PBEsol predicts that Cu4MoNi3 [P-4m2] has an elastic Debye temperature of 362.7 K and a spin polarisation near the Fermi level of 1.01 %.
r2SCAN gives Ni3Si4 [C2/m] an energy of formation of -0.36 eV per atom.
HSE06 gives GaHSiSr [P3m1] a calculated smallest direct gap of 1.756 eV.
r2SCANh gives MgCd3SSe3 [P3m1] (-3% biaxial strain in the (0001) plane) a calculated band gap of 1.99 eV.
PET-OMat-S (machine-learned potential) predicts that Ag4CuIn3 [P3m1] (-0.8% biaxial strain in the (11-20) plane) has a volume of 19.7 Å³ per atom.
LDA gives As3Ga5InSb3 [Pmm2] an energy of formation of -0.18 eV per atom.
TM gives CoNi3Si2 [P-6m2] a density of states within about 0.2 eV of the Fermi level of 0.640 states/eV per atom.
r2SCAN+D3(BJ)-ATM predicts that C12H8N2Te4 [P-1] has a volume of 13.1 Å³ per atom.
LDA predicts that GeO2 [Fm-3m] has a density of states within about 0.2 eV of the Fermi level of 0.106 states/eV per atom.
PBEsol gives CGd2N2O2 [P-3m1] (+1.6% biaxial strain in the (0001) plane) a lattice constant a of 3.815 Å, a lattice constant c of 8.068 Å, a density of 6.313 g/cm³, a mean distance to the nearest neighbour of 1.827 Å, a shortest distance from Gd to its first shell of neighbours of 2.270 Å and a longest distance from Gd to its first shell of neighbours of 2.589 Å. As measured, unstrained CGd2N2O2 (P-3m1) has a = 3.781 Å (powder X-ray diffraction).
rev-vdW-DF2 predicts that Hf2Ti2SnS10 [C2/m] (+2.4% biaxial strain in the (100) plane, other dimensions held) has a calculated smallest direct gap of 0.648 eV.
r2SCAN predicts that H2LuO2S2Y [Pm] has a calculated smallest direct gap of 3.548 eV.
PET-OMat-S (machine-learned potential) gives Al3As3InSb [P3m1] (remark: without LO-TO splitting) a top optical phonon of 352 cm⁻¹.
TASK predicts that Co4Ir [I4/m] has a density of states within about 0.2 eV of the Fermi level of 0.898 states/eV per atom, a spin polarisation near the Fermi level of -72.13 % and a largest spin moment on one atom of 1.925 μB.
PBEsol gives Cs2F4Sr [I4/mmm] (remark: doubtful) a hole mass (harmonic mean over directions) of 3.643 m_e.
r2SCAN gives La2OSeF2 [R-3m] (at 4 GPa) a calculated band gap of 3.18 eV.
r2SCAN predicts that GaInPSb [P2221] (on the lattice of InAlPSb) has a shear modulus (Hill average) of 33.01 GPa, a Young's modulus (Hill average) of 83.28 GPa, a Poisson's ratio (Hill average) of 0.262, a longitudinal speed of sound in a polycrystal of 4.461 km/s, a transverse speed of sound in a polycrystal of 2.535 km/s and an elastic Debye temperature of 278.8 K.
r2SCAN gives S3SnTh [P21/m] a mean distance from the S site to its first shell of neighbours of 3.041 Å.
PBEsol predicts that Al3In4Sb7 [R3m] (R3m order with 43% unlike pairs) has an energy relative to the R3m order with 29% unlike pairs of -0.799 meV/atom.
r2SCAN gives F6In2Sn [C2/m] a mean electron mass of 0.53 electron masses.
PBEsol gives AlAu2GaSSe3 [P1] a static permittivity of 11.7.
evGW0@r2SCAN gives InO3Si [P-31m] (-1% uniaxial strain along [1-100]) a calculated smallest direct gap of 4.616 eV.
vdW-DF predicts that BaP6Pt [C2/m] has a transverse speed of sound in a polycrystal of 2.404 km/s and an elastic Debye temperature of 275.1 K.
MACE-MPA-0 (machine-learned potential) predicts that CGaRh3 [Pm-3m] has a longitudinal speed of sound in a polycrystal of 5.509 km/s, a transverse speed of sound in a polycrystal of 2.683 km/s and an elastic Debye temperature of 382.1 K.
PBEsol predicts that InO7Pt2Y [Imma] has a volume of 11.6 Å³ per atom.
r2SCAN predicts that GaNiTa [P-62m] has a density of states within about 0.2 eV of the Fermi level of 0.410 states/eV per atom.
rev-vdW-DF2 gives SSeW [P3m1] (-0.75% biaxial strain in the (0001) plane) a volume of 19.1 Å³ per atom.
LDA gives YCuCoGe2 [I-4m2] a calculated band gap of 0.00 eV.
MS0 predicts that O12Sc6W [R-3] (+2.4% biaxial strain in the (0001) plane, other dimensions held) has a calculated band gap of 3.48 eV.
LDA predicts that Ge2LuO7Y [C2] (remark: doubtful: it includes the strain energy of another functional's geometry) has an energy of formation of -2.91 eV per atom.
PET-MAD-S 1.6 (machine-learned potential) predicts that Cd2SnTe5Zn2 [P1] (Cm order with 37% unlike pairs) has an energy relative to the Imm2 order of -13.74 meV/atom.
LDA predicts that Ca3Cl2Cu2O4 [I4/mmm] (+1% biaxial strain in the (100) plane) has a density of states within about 0.4 eV of the Fermi level of 0.148 states/eV per atom.